Computed values

DFT-r2SCAN gives trigonal MgLaPt₂Al₂ [P-3m1] a lattice constant a of 4.376 Å and a lattice constant c of 7.150 Å.
DFT-r2SCAN gives tetragonal Fe₃Co₄Al [P4/mmm] a lattice constant a of 4.013 Å and a lattice constant c of 5.682 Å.
DFT-PBEsol gives Fe_Co (next to 2 Cu and 6 Sn) in trigonal Co₂AuCu₃Sn₆ [P312] (1 in 6) a lattice constant a of 7.044 Å, a lattice constant c of 5.112 Å, a mean distance from the doped site to its 8 nearest neighbours of 2.574 Å and a change in volume per atom of 0.255 %.
DFT-r2SCAN predicts that rhombohedral Mg₄NiCu₂ [R-3m] has a lattice constant a of 4.357 Å and a lattice constant c of 21.17 Å.
DFT-r2SCAN gives orthorhombic LaTaN₂O [Pbcm] a lattice constant a of 5.694 Å, a lattice constant b of 5.665 Å and a lattice constant c of 8.179 Å.
DFT-r2SCAN predicts that orthorhombic HfAu₄Ga [Cmmm] has a lattice constant a of 4.940 Å, a lattice constant b of 8.696 Å, a lattice constant c of 4.931 Å, a density of 16.25 g/cm³, a mean distance to the nearest neighbour of 2.847 Å and a shortest distance between two atoms of 2.841 Å.
DFT-HSE06 predicts that P_S in orthorhombic CsAuS [Cmcm] (1 in 8) has a lattice constant a of 7.118 Å, a lattice constant b of 8.605 Å, a lattice constant c of 6.984 Å, a mean distance from the doped site to its 2 nearest neighbours of 2.302 Å and a change in volume per atom of 0.643 %.
DFT-r2SCAN predicts that C substituting for N (site 2 of 2) in Sc5ZrN6 [C2/m] (1 in 18) has a lattice constant a of 5.538 Å, a lattice constant b of 9.590 Å, a lattice constant c of 5.538 Å, a mean distance from the doped site to its 6 nearest neighbours of 2.258 Å and a change in volume per atom of 0.732 %.
DFT-r2SCAN predicts that trigonal CaPtGe [P31m] has a lattice constant a of 7.066 Å and a lattice constant c of 4.049 Å.
DFT-r2SCAN gives Ta_Ti in orthorhombic perovskite CaTiO₃ (12.5% Ta) a lattice constant a of 5.476 Å, a lattice constant b of 7.662 Å, a lattice constant c of 5.382 Å, a mean distance from the doped site to its 6 nearest neighbours of 1.975 Å and a change in volume per atom of 1.339 %.
rVV10 predicts that monoclinic Ti₂Sn₃Se₁₀ [C2/m] has a lattice constant a of 23.47 Å, a lattice constant b of 3.783 Å, a lattice constant c of 9.062 Å, a density of 5.406 g/cm³, a mean distance to the nearest neighbour of 2.661 Å and a β of the conventional cell of 108.5 °.
DFT-r2SCAN predicts that trigonal Li₂Ta₂Se₃S [P3m1] has a lattice constant a of 3.459 Å and a lattice constant c of 13.45 Å.
DFT-HSE06 gives Ge_Al in monoclinic K₃AlO₃ [C2/m] (1 in 4) a lattice constant a of 7.045 Å, a lattice constant b of 11.10 Å, a lattice constant c of 6.465 Å, a mean distance from the doped site to its 4 nearest neighbours of 1.880 Å and a change in volume per atom of 1.214 %.
DFT-r2SCAN gives Ba_Cs in rhombohedral CsK₂Au₃Sb₂ [R-3m] (1 in 4) a lattice constant a of 6.383 Å, a lattice constant c of 21.51 Å, a mean distance from the doped site to its 18 nearest neighbours of 4.034 Å and a change in volume per atom of -2.906 %.
DFT-r2SCAN gives In_Sn in hexagonal Zr₅BSn₃ [P6₃/mcm] (1 in 12) a lattice constant a of 8.553 Å, a lattice constant c of 5.833 Å, a mean distance from the doped site to its 13 nearest neighbours of 3.217 Å and a change in volume per atom of 0.173 %.
DFT-HSE06 gives orthorhombic LaGaO₃ a lattice constant a of 5.506 Å, a lattice constant b of 7.780 Å and a lattice constant c of 5.505 Å. Experiment gives it a = 5.492 Å (295 K, diffraction, on the paper's own axes).
DFT-r2SCAN predicts that Ga_Al in B2 PdAl (1 in 16) has a lattice constant a of 3.053 Å, a mean distance from the doped site to its 8 nearest neighbours of 2.656 Å and a change in volume per atom of 0.106 %.
DFT-HSE06 gives Mn_Fe in monoclinic NaFeO₂ [Pc] (1 in 8) a lattice constant a of 5.756 Å, a lattice constant b of 6.992 Å, a lattice constant c of 5.431 Å, a mean distance from the doped site to its 4 nearest neighbours of 1.863 Å and a change in volume per atom of 0.142 %.
DFT-r2SCAN gives tetragonal Mg₁₄InBi [P4/mmm] a lattice constant a of 6.348 Å and a lattice constant c of 9.113 Å.
DFT-HSE06 predicts that Zr_Hf (site 1 of 2) in monoclinic Hf₃GeO₈ [P2/m] (1 in 6) has a lattice constant a of 4.723 Å, a lattice constant b of 3.158 Å, a lattice constant c of 9.476 Å, a mean distance from the doped site to its 6 nearest neighbours of 2.087 Å and a change in volume per atom of 0.195 %.
DFT-r2SCAN predicts that InGaAsSb [Pmm2] has a lattice constant a of 4.309 Å, a lattice constant b of 4.335 Å and a lattice constant c of 18.45 Å.
DFT-r2SCAN predicts that In_Hg (2-fold site) in triclinic Hg₂OCl [P-1] (1 in 16) has a lattice constant a of 6.048 Å, a lattice constant b of 6.785 Å, a lattice constant c of 9.609 Å, a mean distance from the doped site to its 2 nearest neighbours of 2.044 Å and a change in volume per atom of 1.109 %.
DFT-PBEsol gives S_N in monoclinic FeCo₂PdN [P2/m] (1 in 6) a lattice constant a of 3.784 Å, a lattice constant b of 3.791 Å, a lattice constant c of 3.851 Å, a mean distance from the doped site to its 6 nearest neighbours of 2.062 Å and a change in volume per atom of 3.974 %.
DFT-r2SCAN predicts that S_As in tetragonal CuGa₃As₂Se₂ [P-4m2] (1 in 8) has a lattice constant a of 3.994 Å, a lattice constant c of 11.23 Å, a mean distance from the doped site to its 4 nearest neighbours of 2.471 Å and a change in volume per atom of 0.445 %.